Computed values

When a substitutional Fe impurity at the Si site (FeSi) in Ta₂Si in #140 (1/8 substitution) is calculated with r2SCAN meta-GGA, the electronic DOS in a window of about ±0.4 eV centered on the Fermi energy is 0.541 states/eV per atom.

We ran vdW-DF-cx on a (10-10)-oriented Mg₄NiAu₂ surface in #166 (film 3.9 angstroms in thickness) and found that its work function Φ is 3.2 eV.

We ran HSE12 on Se substituting for S (next to 2 Cu and 2 Zr) in a sheet of Cu2ZrS3 (1 in 18) and found that its VBM depth below vacuum is 6.2 eV.

We ran HSE06 hybrid DFT on a (001)-oriented BaZnSe₂ surface in #62 (film 7.6 angstroms in thickness) and found that its conduction band minimum below the vacuum level is 2.8 eV.

When a substitutional Bi impurity at the In site (BiIn) in CsCl-type RhIn (1/16 substitution) is calculated with PET-OMat-S (machine-learned potential), the substitution energy is 1.6 eV.

We ran HSE06 hybrid DFT on a neutral Al-on-In antisite (site 1 of 3) in In5AlAs6 in R3 (24-atom cell) and found that its calculated largest spacing between adjacent energy levels near the Fermi level is 0.848 eV and its calculated highest occupied to lowest unoccupied eigenvalue gap is 0.848 eV.

When the (10-10) surface of Ca2Cu4SiGe in P-3m1 (10.6 Å film) is calculated with optB88-vdW, the work function Φ is 3.7 eV.

We ran DFT-LDA on a substitutional Se impurity at the Sb site (SeSb) in Cs₂LiSb in #63 (1/8 substitution) and found that its calculated largest spacing between adjacent energy levels near the Fermi level is 0.587 eV and its calculated highest occupied to lowest unoccupied eigenvalue gap is 0.000 eV.

When BaAg₂TiF₈ in #10 is calculated with MGGAC, the calculated largest spacing between adjacent energy levels near the Fermi level is 2.554 eV and the calculated highest occupied to lowest unoccupied eigenvalue gap is 2.554 eV.

We ran HSE12s on a (10-10)-oriented Rb₂LiTiCl₆ surface in #164 (film 12.1 angstroms in thickness) and found that its maximum spin magnetic moment on a single atom is 0.873 μB.

When HfTiZr₂Se₂Te₆ in #1 is calculated with HSE06+D3(BJ), the electronic DOS in a window of about ±0.4 eV centered on the Fermi energy is 0.169 states/eV per atom.

When a substitutional Sn impurity at the W site (SnW) (site 1 of 3) in W₂N₃ in #8 (1/12 substitution) is calculated with PET-OMat-S (machine-learned potential), the substitution energy is 6.7 eV.

We ran r2SCAN meta-GGA on a (110)-oriented Pd₂Ag₂Al surface in #139 (film 6.1 angstroms in thickness) and found that its work function Φ is 4.4 eV.

We ran rVV10 on a 2D slab of WSSe in #51 (2 layers thick) and found that its VBM depth below vacuum is 5.2 eV.

When a (10-10)-oriented Ca₆Sn₂O surface in #164 (film 11.9 angstroms in thickness) is calculated with HSE06 hybrid DFT, the VBM depth below vacuum is 3.7 eV.

When a substitutional Ca impurity at the Hf site (CaHf) (14-fold site) in Hf₃AlN in #63 (16.7% Ca substitution) is calculated with mBEEF, the electronic DOS in a window of about ±0.4 eV centered on the Fermi energy is 0.513 states/eV per atom.

We ran BLYP on CoNi in R-3m and found that its electronic DOS in a window of about ±0.4 eV centered on the Fermi energy is 1.234 states/eV per atom, its spin polarization near the Fermi level is -61.26 % and its maximum spin magnetic moment on a single atom is 1.598 μB. Measurements on CoNi (alloy, Fm-3m) find an ordered moment of 1.8 μB (for Co, neutron diffuse scattering).

When a neutral Ga vacancy in ZrAuGa in P3m1 (54-atom cell, from the pure elements) is calculated with r2SCAN meta-GGA (remark: doubtful), the formation energy E_f is 2.6 eV.

When Na substituting for Mo in ZnMoO4 in P2/c (1 in 4) is calculated with r2SCAN meta-GGA, the lattice parameter b is 5.723 Å and the lattice constant c is 5.158 Å.

When Y₄AlCl₅ in #12 is calculated with DFT (PBEsol), the Θ_D (elastic) is 225.3 K.

When LuVO₄ in #15 is calculated with HSE06 hybrid DFT, the calculated largest spacing between adjacent energy levels near the Fermi level is 4.331 eV and the calculated highest occupied to lowest unoccupied eigenvalue gap is 4.331 eV. Experimentally, LuVO4 (I41/amd) has a band gap of 3.76 eV (optical absorption).

We ran HSE06 hybrid DFT on a neutral Hf vacancy defect (VHf) (next to 3 C and 3 N) in CrHfCN in #156 (48-atom host supercell) and found that its total magnetic moment per cell is 31.29 μB and its maximum spin magnetic moment on a single atom is 2.666 μB.

When Sb substituting for Bi (3-fold site) in Bi2AsS2 in C2/m (5% Sb) is calculated with DD-r2SCANH, the calculated largest spacing between adjacent energy levels near the Fermi level is 0.824 eV and the calculated highest occupied to lowest unoccupied eigenvalue gap is 0.824 eV.

We ran DFT (PBEsol) on a substitutional Ga impurity at the Mo site (GaMo) in majindeite (Mg₂Mo₃O₈) (1/6 substitution) (remark: doubtful: a label or description may not fit the structure that was computed) and found that its electronic DOS in a window of about ±0.4 eV centered on the Fermi energy is 0.136 states/eV per atom.